[DFT (LDA)] RuO2 [P42/mnm], +1.5% uniaxial strain along [110]: volume = 10.2 Å³ per atom; vs experiment: unstrained RuO2 (P42/mnm): volume 10.46 Å³/atom (diffraction)
[DFT (r2SCAN)] B2 CuZn, biaxially strained by +2% in the (111) plane: volume = 12.8 Å³ per atom; vs experiment: unstrained CuZn (Pm-3m): volume 12.77 Å³/atom (diffraction)
[DFT (r2SCAN)] soda niter (sodium nitrate): volume = 12.0 Å³ per atom; vs experiment: volume 12.48 Å³/atom (293 K, diffraction)
[MACE-MPA-0+D3(BJ) (machine-learned potential)] brucite MgH2O2 [P-3m1]: volume = 8.0 Å³ per atom; vs experiment: volume 8.20 Å³/atom (diffraction)
[MACE-MPA-0 (machine-learned potential)] TaNbP2 [P4/mmm]: volume = 15.0 Å³ per atom
[DFT-PBE] NaCl-type strontium telluride, biaxially strained by -1.2% in the (110) plane: volume = 37.4 Å³ per atom
[EAM (force field)] Ag [Fm-3m], at 5 GPa: volume = 16.4 Å³ per atom; vs experiment: Ag (Fm-3m) at ambient pressure: volume 17.06 Å³/atom (diffraction)
[DFT-PBEsol] wurtzite cadmium oxide [P63mc]: volume = 16.3 Å³ per atom; vs experiment: CdO (Fm-3m): volume 12.94 Å³/atom (diffraction)
[rigid-ion Morse (force field)] cuprite cuprous oxide, biaxially strained by -1.5% in the (001) plane: volume = 13.0 Å³ per atom; vs experiment: unstrained Cu2O (Pn-3m): volume 12.97 Å³/atom (diffraction)
[DFT-PBEsol] corundum-type gallium oxide, 6 GPa: volume = 9.5 Å³ per atom; vs experiment: Ga2O3 (C2/m) at ambient pressure: volume 10.44 Å³/atom (273 K, diffraction)
[DFT (r2SCAN)] LiRhAl2 [Fm-3m]: volume = 13.6 Å³ per atom; vs experiment: volume 13.35 Å³/atom (diffraction)
[PET-OMAD-S (machine-learned potential)] wurtzite zinc telluride [P63mc], 6 GPa: volume = 25.4 Å³ per atom; vs experiment: ZnTe (P63mc) at ambient pressure: volume 27.59 Å³/atom (diffraction)
[DFT-PBEsol] potassium phosphide [Fm-3m]: volume = 30.2 Å³ per atom
[DFT (LDA)] zinc oxide: volume = 11.4 Å³ per atom; vs experiment: volume 11.90 Å³/atom (293 K, diffraction)
[DFT (LDA)] AgAl3 [Pm-3m]: volume = 16.0 Å³ per atom
[PET-OMat-S (machine-learned potential)] GaAl2P2Sb [P3m1], +1% axial strain in the [0001] direction: volume = 23.7 Å³ per atom
[DFT-PBEsol] antiperovskite Sc3InC: volume = 18.3 Å³ per atom
[DFT (r2SCAN)] HfSiSe4 [I41/amd]: volume = 24.5 Å³ per atom
[DFT-PBEsol] SrSn3Te4 [Pm-3m]: volume = 32.5 Å³ per atom
[DFT-PBEsol] TiSi2C3 [I-4m2], biaxially strained by -0.5% in the (001) plane: volume = 11.1 Å³ per atom
[DFT-PBE] ZrHfO4 [I41/a]: volume = 11.4 Å³ per atom
[DFT-PBEsol] CsAu [Pm-3m], -2.4% biaxial strain in the (110) plane: volume = 34.6 Å³ per atom; vs experiment: unstrained CsAu (Pm-3m): volume 38.60 Å³/atom (293 K, diffraction)
[revPBE] B3 beryllium sulfide, 3 GPa: volume = 14.3 Å³ per atom
[PET-OMAD-S (machine-learned potential)] AlB2-type magnesium diboride [P6/mmm]: volume = 9.5 Å³ per atom; vs experiment: volume 9.68 Å³/atom (diffraction)